Calculated properties

* ordered In0.5Ga0.5Sb (space group Cm, monoclinic): r2SCAN (remark: doubtful: it includes the strain energy of another functional's geometry) formation enthalpy 0.0 eV atom⁻¹
* HfTiTe2Se2, sheet: r2SCAN workfunction 5.1 eV
* BaN2 (barium pernitride) (space group C2/c, monoclinic): r2SCAN a 7.136 angstrom, cell length b 4.405 angstrom, lattice parameter c 7.275 angstrom, volumetric mass density 4.968 g/cc, ⟨d_NN⟩ 1.698 angstrom, lattice parameter β (conventional cell) 104.8 deg; vs lab value: a = 7.161, b = 4.378, c = 7.219 Å (298 K, powder X-ray diffraction, on the paper's own axes)
* In2AsSb (space group Pmn21), (100) surface, 6.8 Å film: PBE+D3(BJ) EA 4.3 eV
* GaAl5P2As4 (space group Cm, monoclinic): PBEsol+D3(BJ) (remark: doubtful: it includes the strain energy of another functional's geometry) formation enthalpy -0.4 eV atom⁻¹
* (110) chalcopyrite copper gallium selenide surface, 6.0 Å film: HSEsol ionization potential (IP) 6.1 eV
* Hf6ZrN7 (space group C2/m): PET-OMAD-S (machine-learned potential) bulk modulus B_0 263 GPa
* 2H-Si0.5Ge0.5, neutral antisite Si on the Ge sublattice (SiGe), 48-atom cell, Ge-rich: PBE ΔE_f -0.1 eV
* (010) ordered NbAs0.5P0.5 surface (space group Imm2, orthorhombic), 5.1 Å film: LDA (remark: doubtful: it includes the strain energy of another functional's geometry) surface formation energy 3.0 J/m2
* Be2Al3GaO8 (space group Pm): MACE-MPA-0 (machine-learned potential) cell volume per atom 11 Å³/atom
* In4SeS3 (space group R3m): r2SCAN+rVV10 cell volume per atom 27 Å³/atom
* HfNbZrTiO8 (space group Pm, monoclinic): PBEsol magnetic moment 0.1 μ_B/atom